DFT results

r2SCAN+rVV10 run on As2MgZn2 (P-3m1, no. 164) finished: magnetic moment = 0.00 Bohr magnetons per atom
optB86b-vdW run on Sn2Te3 (R-3m, no. 166) finished: ρ_calc = 6.53 g/cm³, E_compound − E_competing phases = 30 meV/atom, electronic DOS g(EF) = 0.49 per eV per atom
anisotropic Eliashberg theory in r2SCAN run on Hf3ZrN4 (R-3m) finished: anisotropic Eliashberg Tc (r2SCAN) = 12.8 K
DFT-HSE06 run on BiNbO6Ti (Pna21, no. 33) finished: enthalpy of formation = -2.48 eV/atom
Meep, on r2SCAN run on AuPd5Sn3 (P63/mcm, no. 193) finished: 365 nm extinction ratio as a wire-grid polarizer = 20.4 dB, wire-grid transmission for the passed polarisation at 365 nm = 65 %
DFT-r2SCAN run on B1 MgS finished: ρ_calc = 2.67 g/cm³, E_compound − E_competing phases = -843 meV/atom, cohesive energy (E_coh) = 4.00 eV/atom; vs experiment: density = 2.68 g/cm³ (pycnometry), cohesive energy = 4.04 eV per atom (with the zero-point energy taken out)
DFT-r2SCAN run on MoTi2 (I4/mmm, no. 139) finished: enthalpy of formation = -0.04 eV/atom
DFT-r2SCAN run on AlSe3Si (R-3, no. 148) finished: B0 = 28 GPa
r2SCAN, from the optical spectrum run on La4Te3S (R-3m) finished: free-carrier plasma energy = 2.79 eV
DFT-r2SCAN run on Rh2YZn3 (P6/mmm, no. 191) finished: hyperbolic bandwidth = 0.00 eV, CIELAB chroma C*ab = 6, lightness index L* = 80, red–green coordinate a* = 5, b* value = 4, plasma energy (minimum over polarisation directions) = 4.17 eV
DFT-r2SCAN run on Zn2PN3 (Cmc21), (010) surface finished: E_surf = 1.59 J/m²
DFT-r2SCAN run on CoLuO3 perovskite finished: V/N = 9.9 Å³ per atom; vs experiment: volume = 10.01 Å³/atom (diffraction)
r2SCAN, with independent particles run on AlFe4 (I4/m, no. 87) finished: Im(ñ) of the film at 193 nm = 1.37, film refractive index at 193 nm = 1.74, film thickness required to reach an optical density of 3 at 193 nm = 78 nm
DFT-r2SCAN run on hexagonal tungsten bronze-type AlF3 finished: ρ_calc = 2.86 g/cm³, E_compound − E_competing phases = 8 meV/atom, cohesive energy (E_coh) = 5.42 eV/atom; vs experiment: AlF3 (R-3c): density = 3.197 g/cm³ (293 K), cohesive energy = 2067.5 kJ/mol (298 K, enthalpy of atomisation at 298.15 K)
DFT-r2SCAN run on monoclinic AsFeO4 finished: ρ_calc = 4.30 g/cm³, E_compound − E_competing phases = -29 meV/atom, cohesive energy (E_coh) = 4.61 eV/atom; vs experiment: density = 4.32 g/cm³ (monoclinic, single crystal, specific gravity)
r2SCAN+rVV10 run on BiHg8 (P-1, no. 2) finished: ρ_calc = 12.67 g/cm³, cohesive energy (E_coh) = 0.92 eV/atom, electronic DOS g(EF) = 0.32 per eV per atom
r2SCAN+rVV10 run on Bi2SnSr2 (Cmc21, no. 36) finished: V/N = 35.9 Å³ per atom
DFT-r2SCAN run on GaNb3O9 (Pmc21, no. 26) finished: theoretical band gap = 3.06 eV
optB86b-vdW run on BC4CuN4 (P-43m, no. 215) finished: V/N = 15.7 Å³ per atom
DFT-HSE06 run on Zn2Ge3O8 (P4332) finished: V/N = 10.7 Å³ per atom; vs experiment: volume = 10.65 Å³/atom (diffraction)
DFT-r2SCAN run on G-phase Co16Ge7Zr6, (111) facet finished: E_surf = 2.04 J/m²
r2SCAN, with independent particles run on CrN2Ti (R-3m, no. 166) finished: Im(ñ) of the film at 193 nm = 1.92, film refractive index at 193 nm = 2.32, film thickness required to reach an optical density of 3 at 193 nm = 54 nm
DFT-r2SCAN run on Nb2O10TiU (Fddd, no. 70), (001) facet finished: IP = 8.99 eV
DFT-r2SCAN run on NTi3 (R-3c, no. 167), (11-26) facet finished: electron work function = 3.32 eV
DFT-r2SCAN run on Nb5W3 (P4/mmm, no. 123) finished: V/N = 17.1 Å³ per atom
r2SCAN, with independent particles run on B2 AlRu finished: Im(ñ) of the film at 193 nm = 0.81, film refractive index at 193 nm = 2.34, film thickness required to reach an optical density of 3 at 193 nm = 129 nm
r2SCANh run on As2B3Li3O9 (P21/c, no. 14) finished: magnetic moment = 0.00 Bohr magnetons per atom
DFT-r2SCAN run on Ti6Ni7 (R-3m) finished: ρ_calc = 6.87 g/cm³, E_compound − E_competing phases = 50 meV/atom, cohesive energy (E_coh) = 5.03 eV/atom, electronic DOS g(EF) = 0.88 per eV per atom
r2SCAN+U run on Cr3O24Ta8 (P2/m, no. 10) finished: V/N = 11.6 Å³ per atom
DFT-HSE06 run on Ni6O7 (P1, no. 1) finished: theoretical band gap = 1.69 eV
strained cells' stresses (r2SCAN+rVV10) run on normal spinel In2MgS4 finished: input longitudinal modulus for the AMSET calculation = 111 GPa
DFT-r2SCAN run on LaNbO6Ti (P312, no. 149) finished: shear modulus μ = 56 GPa, Young modulus = 148 GPa